compound, space group, system, theory, theoretical band gap [eV], measured
open-framework Si (Si24), -, -, GW (G0W0 from PBE), 1.00, "band gap 1.29 eV (powder, optical absorption edge)"
lutetium zinc indium carbide (Lu₆ZnInC₂), P4/mmm, -, DFT-PBEsol, 0.00, -
BaCO₃, R3m, -, HSE06@PBE, 6.46, -
RhCuAl₂ intermetallic, P4/mmm, biaxially strained by +1% in the (001) plane, DFT-PBEsol, 0.00, -